Calculated properties

| compound | space group | theory | result | experiment |
|---|---|---|---|---|
| TaV₂B | #63 | r2SCAN | modulus of the vanadium nuclear quadrupole coupling e²Qq/h 3.20 MHz; highest zero-field quadrupole resonance frequency of the V nuclei 0.623 MHz; electric field gradient V_zz at B 0.25 ×10²¹ V/m²; B-site field-gradient asymmetry parameter 0.62; modulus of the boron nuclear quadrupole coupling e²Qq/h 0.246 MHz; highest zero-field quadrupole resonance frequency of the B nuclei 0.131 MHz | - |
| V₆GaSi | #200 | r2SCAN | site-projected magnetic moment of V 0.27 μB | - |
| Ca₁₀Pt₇Si₃ | #193 | r2SCAN | V/N 23.0 Å3/atom | volume 23.04 Å³/atom (293 K, diffraction) |
| Ca₇Sn₆ | #62 | r2SCAN | heat of formation -0.74 eV/atom | - |
| Mg2Rh2Ge | Immm | r2SCAN | CIELAB lightness L* 74; colour parameter a* 3; CIELAB b* 1; C* value in CIELAB color space 3 | - |
| Mg6AlBi | Amm2 | r2SCAN | C_abs/V of a small sphere in water (400–700 nm) 6.8 μm²/μm³; C_abs/V of a small sphere in water (700–1350 nm) 1.9 μm²/μm³ | - |
| Mg2Au3Al2 | C2/m | r2SCAN | stiffness coefficient c11 142 GPa; stiffness coefficient c12 75.6 GPa; stiffness coefficient c13 59.8 GPa; stiffness coefficient c22 140 GPa; stiffness coefficient c23 60.7 GPa; stiffness coefficient c33 146 GPa | - |
| VPd₁₂Ag₃ | #123 | r2SCAN | average net Bader charge per V atom 1.32 e; average net Bader charge per Pd atom -0.15 e; average net Bader charge per Ag atom 0.15 e | - |
| HgGeF6 | R-3 | r2SCAN | electric field gradient V_zz at Ge -0.35 ×10²¹ V/m²; Ge-site field-gradient asymmetry parameter 0.00; modulus of the germanium nuclear quadrupole coupling e²Qq/h 1.66 MHz; highest zero-field quadrupole resonance frequency of the Ge nuclei 0.277 MHz; electric field gradient V_zz at F 15.0 ×10²¹ V/m²; F-site field-gradient asymmetry parameter 0.31 | - |
| Sr₂AlZrS₅ | #36 | HSE06 | largest sphere-integrated Zr moment magnitude 0.14 μB | - |
| YScGa₆ | #123 | r2SCAN | Y-4d N(E_F) per eV per Y atom 0.44; Sc-3d N(E_F) per eV per Sc atom 0.59; Ga-4s N(E_F) per eV per Ga atom 0.12; Ga-4p N(E_F) per eV per Ga atom 0.26 | - |
| Hf₂V₃W | #166 | r2SCAN | optical dielectric constant (real part, 633 nm) 8.7; dielectric loss factor ε″ at 633 nm wavelength 33 | - |
| Ba2IrAuN | P4/mmm | r²SCAN+rVV10 | shortest Ir–N bond length 1.88 Å; shortest Ba–N bond length 2.86 Å; shortest Ba–Au bond length 3.42 Å | - |
| LaRu₂As₂ | #139 | r2SCAN | CIELAB lightness L* 74; colour parameter a* -5; CIELAB b* 2; C* value in CIELAB color space 5 | - |
| C₆H₇N₃O₂ | #14 | HSE06 | calculated smallest direct band-gap energy E_g,dir 2.82 eV; calculated energy gap including spin-orbit interaction 2.77 eV | - |
| brownmillerite Sr₂MnGaO₅ | - | r²SCAN+U | number of 3d electrons per manganese atom in filled states 4.9; barycentre of the filled part of the Mn 3d band referenced to the valence band edge E_v -3.37 eV; number of 4s electrons per gallium atom in filled states 0.5; barycentre of the filled part of the Ga 4s band referenced to the valence band edge E_v -5.32 eV; number of 4p electrons per gallium atom in filled states 0.8; barycentre of the filled part of the Ga 4p band referenced to the valence band edge E_v -2.94 eV | - |
| CaGe₂S₄ | #62 | r2SCAN | dE_g/dP -70.2 meV/GPa; calculated volume deformation potential of the band gap a_V 3.17 eV; calculated a_V (lowest direct gap) 2.53 eV; bulk modulus −V(∂P/∂V) 45.2 GPa | - |
| Ti₆ZnBi | #187 | r2SCAN | calculated energy gap including spin-orbit interaction 0.00 eV | - |
| La2RhSn8 | P4/mmm | r2SCAN | electric field gradient V_zz at La 1.34 ×10²¹ V/m²; La-site field-gradient asymmetry parameter 0.00; modulus of the lanthanum nuclear quadrupole coupling e²Qq/h 6.67 MHz; highest zero-field quadrupole resonance frequency of the La nuclei 1.43 MHz; electric field gradient V_zz at Rh 0.88 ×10²¹ V/m²; Rh-site field-gradient asymmetry parameter 0.00 | - |
| Hf₆In₅Sb | #65 | r2SCAN | number of 5s electrons per antimony atom in filled states 1.4; occupied Sb 5s band center relative to the Fermi level -10.44 eV; number of 5p electrons per antimony atom in filled states 3.3; occupied Sb 5p band center relative to the Fermi level -4.25 eV | - |
| BaPtCd₂ | #63 | r2SCAN | V/N 26.1 Å3/atom | - |
| Fe2Ni5Cu | I4/mmm | r2SCAN | resistivity–mean free path product along the worst axis 10.1 ×10⁻¹⁶ Ω m²; degree of spin polarization of the current 75 % | - |
| Zr₅TaN₆ | #12 | r2SCAN | plasma energy 8.01 eV; root-mean-square Fermi velocity 9.19 ×10⁵ m/s; ρ·λ 7.30 ×10⁻¹⁶ Ω m²; lowest Drude plasma frequency 7.91 eV; maximum plasma energy ħω_p 8.14 eV; ρ × λ (best axis) 7.03 ×10⁻¹⁶ Ω m² | - |
| AgAu₅In₂ | #55 | r2SCAN | density of states at the Fermi level 0.29 per eV per atom | - |